Within DFT (PBEsol), SnSi₄C₂Ge₃ (Cm) is found to have a cell parameter a of 12.11 angstrom, a lattice parameter b of 3.655 angstrom, a c-axis lattice parameter of 8.873 angstrom, a calculated density of 4.564 g/cm3, a nearest-neighbor distance averaged over all atoms of 2.065 angstrom and a β (conventional cell) of 118.8 degrees.
2H-CuAlO2 (P63/mmc) (-1.5% uniaxial strain along [0001]) was studied in DFT (PBEsol), where its cell parameter a equals 2.862 angstrom, its c-axis lattice parameter equals 11.12 angstrom, its calculated density equals 5.161 g/cm3, its nearest-neighbor distance averaged over all atoms equals 1.850 angstrom, its shortest Cu–X distance (X in the first shell) equals 1.832 angstrom and its longest Cu–neighbour distance in the first coordination sphere equals 1.832 angstrom. In the lab, unstrained CuAlO2 (P63/mmc) shows a = 2.858, c = 11.293 Å (diffraction). In the lab, unstrained CuAlO2 (delafossite, R-3m) shows a density of 5.06 g/cm³.
Within rev-vdW-DF2, WMoS₂Te₂ (P3m1) ([11̄00] axis strained uniaxially by -0.8%) is found to have a cell parameter a of 3.330 angstrom, a c-axis lattice parameter of 13.30 angstrom, a calculated density of 7.755 g/cm3, a nearest-neighbor distance averaged over all atoms of 2.525 angstrom, a shortest Mo–X distance (X in the first shell) of 2.427 angstrom and a longest Mo–neighbour distance in the first coordination sphere of 2.718 angstrom.
Within r2SCAN meta-GGA, the Ag-In compound Ag₂In (Cm) (under biaxial strain of -1.2% in the (001) plane) is found to have a cell parameter a of 14.29 angstrom, a lattice parameter b of 3.114 angstrom, a c-axis lattice parameter of 5.110 angstrom, a calculated density of 9.701 g/cm3, a nearest-neighbor distance averaged over all atoms of 2.899 angstrom and a shortest In–X distance (X in the first shell) of 2.893 angstrom.
Within DFT (PBE), wittichenite (Cu₃BiS₃) (under biaxial strain of -2.4% in the (100) plane) is found to have a cell parameter a of 7.050 angstrom, a lattice parameter b of 7.535 angstrom, a c-axis lattice parameter of 10.16 angstrom, a calculated density of 6.104 g/cm3, a nearest-neighbor distance averaged over all atoms of 2.301 angstrom and a shortest S–X distance (X in the first shell) of 2.228 angstrom. Experimentally, Cu3BiS3 (P212121) has a = 6.716, b = 7.723, c = 10.395 Å (diffraction, on the paper's own axes). Experimentally, unstrained Cu3BiS3 (wittichenite, P212121) has a density of 6.19 g/cm³ (synthetic).
Within DFT (PBE), Li8HfO6 (R-3) (+3% uniaxial strain along [0001]) is found to have a cell parameter a of 5.456 angstrom, a c-axis lattice parameter of 15.95 angstrom, a calculated density of 3.998 g/cm3, a nearest-neighbor distance averaged over all atoms of 1.945 angstrom, a shortest Li–X distance (X in the first shell) of 1.897 angstrom and a longest Li–neighbour distance in the first coordination sphere of 2.145 angstrom.
Within DFT (PBE), RbCuMnN2 (P-4m2) (at 4.5 GPa) is found to have a cell parameter a of 3.549 angstrom, a c-axis lattice parameter of 6.215 angstrom, a calculated density of 4.919 g/cm3, a nearest-neighbor distance averaged over all atoms of 2.153 angstrom, a shortest Mn–X distance (X in the first shell) of 1.978 angstrom and a longest Mn–neighbour distance in the first coordination sphere of 1.978 angstrom.
Within DFT (PBE), the Sr-Au-Bi compound SrAuBi (P6₃/mmc) is found to have a cell parameter a of 4.898 angstrom, a c-axis lattice parameter of 8.898 angstrom, a calculated density of 8.867 g/cm3, a nearest-neighbor distance averaged over all atoms of 3.084 angstrom, a shortest Bi–X distance (X in the first shell) of 2.828 angstrom and a longest Bi–neighbour distance in the first coordination sphere of 2.828 angstrom. Experiment gives SrAuBi (P63/mmc) a = 4.792, c = 8.674 Å (295 K, X-ray diffraction).
Within DFT (PBE), a sheet of BiSbSeTe2 is found to have a cell parameter a of 4.277 angstrom, a nearest-neighbor distance averaged over all atoms of 3.033 angstrom and a vertical distance between the top and bottom atoms of 7.191 angstrom.
Within DFT (PBEsol), HfTiW2Mo2 (Imm2) (+1% biaxial strain in the (001) plane) is found to have a cell parameter a of 5.280 angstrom, a lattice parameter b of 5.350 angstrom, a c-axis lattice parameter of 7.360 angstrom, a calculated density of 12.55 g/cm3, a nearest-neighbor distance averaged over all atoms of 2.771 angstrom and a shortest W–X distance (X in the first shell) of 2.627 angstrom.
Within DFT (PBE), Pb2SSe (R-3m) (+3% uniaxial strain along [0001]) is found to have a cell parameter a of 4.274 angstrom, a c-axis lattice parameter of 21.78 angstrom, a calculated density of 7.597 g/cm3, a nearest-neighbor distance averaged over all atoms of 3.044 angstrom, a shortest Pb–X distance (X in the first shell) of 3.024 angstrom and a longest Pb–neighbour distance in the first coordination sphere of 3.103 angstrom.
barium neodymium manganese sulfide (BaNd₂MnS₅) (I4/mcm) was studied in DFT (PBE), where its cell parameter a equals 7.912 angstrom and its c-axis lattice parameter equals 13.66 angstrom. In experiments on it, a = 7.858, c = 13.781 Å (diffraction).
Ta₂W₃Ge₂Si₈ (Fmm2) (under biaxial strain of +1% in the (001) plane) was studied in r2SCAN meta-GGA, where its cell parameter a equals 4.655 angstrom, its lattice parameter b equals 23.27 angstrom, its c-axis lattice parameter equals 7.965 angstrom, its calculated density equals 9.881 g/cm3, its nearest-neighbor distance averaged over all atoms equals 2.635 angstrom and its shortest Ta–X distance (X in the first shell) equals 2.657 angstrom.
Within DFT (PBE), the Er-Fe-Ni compound Er₂Fe₁₁Ni₆ (R3̄m) is found to have a cell parameter a of 8.394 angstrom and a c-axis lattice parameter of 12.11 angstrom.
the Tl-In-Bi compound TlInBi₂ (P4/mmm) was studied in DFT (PBEsol), where its cell parameter a equals 4.082 angstrom, its c-axis lattice parameter equals 7.022 angstrom, its calculated density equals 10.46 g/cm3 and its nearest-neighbor distance averaged over all atoms equals 3.285 angstrom.
Sc2CS (P3m1) (-1.5% biaxial strain in the (0001) plane) was studied in DFT (PBE), where its cell parameter a equals 3.746 angstrom, its c-axis lattice parameter equals 6.497 angstrom, its calculated density equals 2.818 g/cm3, its nearest-neighbor distance averaged over all atoms equals 2.204 angstrom, its shortest C–X distance (X in the first shell) equals 2.051 angstrom and its longest C–neighbour distance in the first coordination sphere equals 2.242 angstrom.
erbium iron germanide (ErFeGe) (Pmc2₁) was studied in DFT (PBE), where its cell parameter a equals 3.886 angstrom, its lattice parameter b equals 8.019 angstrom and its c-axis lattice parameter equals 6.962 angstrom.
A free-standing 2D crystal of molybdenum rhenium sulfide (MoReS₄) was studied in DFT (PBE), where its cell parameter a equals 3.142 angstrom, its lattice parameter b equals 5.564 angstrom, its nearest-neighbor distance averaged over all atoms equals 2.395 angstrom, its vertical distance between the top and bottom atoms equals 3.267 angstrom, its shortest Mo–X distance (X in the first shell) equals 2.407 angstrom and its longest Mo–neighbour distance in the first coordination sphere equals 2.466 angstrom.
tungsten chromium oxide (WCrO₄) (Cmmm) was studied in DFT (PBE), where its cell parameter a equals 6.568 angstrom, its lattice parameter b equals 6.801 angstrom, its c-axis lattice parameter equals 2.880 angstrom, its calculated density equals 7.740 g/cm3, its nearest-neighbor distance averaged over all atoms equals 1.957 angstrom and its shortest O–X distance (X in the first shell) equals 1.930 angstrom.
Within PBE+D3(BJ), MoSeTe (P-6m2) (+1.5% uniaxial strain along [1-100]) is found to have a cell parameter a of 3.414 angstrom, a c-axis lattice parameter of 13.14 angstrom, a calculated density of 7.643 g/cm3, a nearest-neighbor distance averaged over all atoms of 2.621 angstrom, a shortest Se–X distance (X in the first shell) of 2.549 angstrom and a longest Se–neighbour distance in the first coordination sphere of 2.561 angstrom.
cubic PbHfO3 (Pm-3m) was studied in DFT (PBEsol), where its cell parameter a equals 4.125 angstrom, its calculated density equals 10.26 g/cm3, its nearest-neighbor distance averaged over all atoms equals 2.233 angstrom, its shortest O–X distance (X in the first shell) equals 2.062 angstrom and its longest O–neighbour distance in the first coordination sphere equals 2.062 angstrom.
niobium zirconium oxide (NbZrO₄) (P4/mmm) ([110] axis strained uniaxially by +2.4%) was studied in DFT (PBEsol), where its cell parameter a equals 3.585 angstrom, its c-axis lattice parameter equals 4.944 angstrom, its calculated density equals 6.487 g/cm3, its nearest-neighbor distance averaged over all atoms equals 2.166 angstrom, its shortest O–X distance (X in the first shell) equals 2.160 angstrom and its longest O–neighbour distance in the first coordination sphere equals 2.572 angstrom.
K3MnF7 (P4/mbm) was studied in PBE+U, where its cell parameter a equals 7.954 angstrom and its c-axis lattice parameter equals 5.724 angstrom.
wurtzite BN was studied in DFT-LDA, where its cell parameter a equals 2.527 angstrom, its c-axis lattice parameter equals 4.181 angstrom, its calculated density equals 3.565 g/cm3, its nearest-neighbor distance averaged over all atoms equals 1.551 angstrom, its shortest N–X distance (X in the first shell) equals 1.551 angstrom and its longest N–neighbour distance in the first coordination sphere equals 1.565 angstrom. Experimentally, it has a = 2.54 Å (wurtzite, powder, X-ray diffraction) and a density of 3.49 g/cm³ (wurtzite, 296 K).
Within DFT (PBEsol), mercury tin nitride (HgSnN₂) (R3m) is found to have a cell parameter a of 3.570 angstrom, a c-axis lattice parameter of 17.67 angstrom, a calculated density of 8.873 g/cm3, a nearest-neighbor distance averaged over all atoms of 2.108 angstrom, a shortest N–X distance (X in the first shell) of 2.021 angstrom and a longest N–neighbour distance in the first coordination sphere of 2.367 angstrom.
Within DFT (PBE), sodium calcium niobium oxide (NaCa₂Nb₃O₁₀) (P4/mmm) is found to have a cell parameter a of 3.918 angstrom, a c-axis lattice parameter of 15.03 angstrom, a calculated density of 3.898 g/cm3 and a nearest-neighbor distance averaged over all atoms of 2.070 angstrom.
Within PBE+D3(BJ), In₂TeSe (R3m) is found to have a cell parameter a of 4.174 angstrom, a c-axis lattice parameter of 25.36 angstrom, a calculated density of 5.679 g/cm3 and a nearest-neighbor distance averaged over all atoms of 2.747 angstrom.
Within DFT (PBEsol), Co3Ni3P2As4 (Cm) (-0.8% biaxial strain in the (010) plane) is found to have a cell parameter a of 18.20 angstrom, a lattice parameter b of 3.415 angstrom, a c-axis lattice parameter of 4.935 angstrom, a calculated density of 7.735 g/cm3, a nearest-neighbor distance averaged over all atoms of 2.235 angstrom and a shortest As–X distance (X in the first shell) of 2.249 angstrom.
WSn3S8 (R-3m) (-0.8% biaxial strain in the (0001) plane) was studied in DFT (PBE), where its cell parameter a equals 7.446 angstrom, its c-axis lattice parameter equals 17.92 angstrom, its calculated density equals 4.610 g/cm3, its nearest-neighbor distance averaged over all atoms equals 2.507 angstrom, its shortest W–X distance (X in the first shell) equals 2.423 angstrom and its longest W–neighbour distance in the first coordination sphere equals 2.423 angstrom.
Within DFT (PBE), indium gallium aluminum oxide (InGa₂AlO₆) (Cm) (under biaxial strain of +0.5% in the (100) plane) is found to have a cell parameter a of 12.67 angstrom, a lattice parameter b of 3.155 angstrom, a c-axis lattice parameter of 5.991 angstrom, a calculated density of 5.367 g/cm3, a nearest-neighbor distance averaged over all atoms of 1.877 angstrom and a shortest In–X distance (X in the first shell) of 2.134 angstrom.
Within DFT (PBE), C54-TiSi₂ (under biaxial strain of +1.2% in the (001) plane) is found to have a cell parameter a of 4.861 angstrom, a lattice parameter b of 8.364 angstrom, a c-axis lattice parameter of 8.536 angstrom, a calculated density of 3.982 g/cm3, a nearest-neighbor distance averaged over all atoms of 2.546 angstrom and a shortest Ti–X distance (X in the first shell) of 2.560 angstrom. In the lab, TiSi2 (Fddd) shows a = 4.8, b = 8.27, c = 8.55 Å (quoted from Rosenkranz and Frommeyer, on the paper's own axes). In the lab, unstrained TiSi2 (C54, Fddd) shows a density of 4.04 g/cm³.
lanthanum niobium selenide (LaNbSe₄) (I4₁/a) (under biaxial strain of -1% in the (001) plane) was studied in DFT (PBE), where its cell parameter a equals 6.679 angstrom, its c-axis lattice parameter equals 15.44 angstrom, its calculated density equals 5.281 g/cm3, its nearest-neighbor distance averaged over all atoms equals 2.533 angstrom, its shortest Nb–X distance (X in the first shell) equals 2.422 angstrom and its longest Nb–neighbour distance in the first coordination sphere equals 2.422 angstrom.